Calculated properties

| Compound | Space group | Case | measured | Functional | Remark | Result |
|---|---|---|---|---|---|---|
| NiSi (nickel silicide) | Pmmn | (0 0 1) slab, 14.0 Å thick | NiSi (Pnma): work function = 4.82 eV | PBEsol | - | work function 4.56 eV |
| (0 1 0)-oriented GeSi₃C₃Sn surface | Cm | 6.9 Å thick | - | PBE | - | valence band maximum below the vacuum level 4.64 eV |
| ZrTaSnSe₆ (zirconium tantalum tin selenide) | - | 2D sheet | - | r2SCAN | doubtful: it includes the strain energy of another functional's geometry | E_f -0.93 eV atom⁻¹ |
| TiWO₅ (titanium tungsten oxide) | Pmn2₁ | (1 0 0) slab, 3.8 Å thick | - | revPBE | - | valence band maximum below the vacuum level 6.56 eV |
| (10-10)-oriented wurtzite BP surface | P6₃mc | 13.8 Å thick | - | PBE+D4 | - | valence band maximum below the vacuum level 5.04 eV |
| (1 1 1)-oriented Pd surface | - | 17.9 Å thick | bulk Pd (Fm-3m): band gap = 0 eV (a metal, no gap) | WC | - | computed E_gap 0.00 eV |
| MgCdGe₂P₄ | I-4 | - | - | PBEsol | - | E_f -0.20 eV atom⁻¹ |
| HfZrN2 | P-6m2 | (11-20) surface, 4.8 Å film | - | PBE | - | mean distance to the closest neighbouring atom 2.114 Å; slab thickness between the outermost nuclei 3.059 Å; minimum interatomic distance 2.055 Å |
| Be₃Ni intermetallic | I4/mmm | - | - | PBEsol | - | lattice parameter along the a axis 3.127 Å; length of lattice vector c 6.794 Å |
| MgZn₃O₄ (magnesium zinc oxide) | Cm | (0 1 0) slab, 6.5 Å thick | MgZn3O4 (alloy, P63mc): band gap = 3.83 eV (film, optical absorption) | PBE+D3(BJ) | - | computed E_gap 1.84 eV |
| (0 1 0)-oriented MnP-type PdGe surface | - | 5.3 Å thick | - | PBE | - | computed E_gap 0.00 eV |
| TiMoS₃Te | P3m1 | neutral sulfur vacancy (site 2 of 3), 24-atom simulation cell | - | PBE+D3(BJ) | doubtful | net magnetic moment of the simulation cell (spin only) 0.002 μB |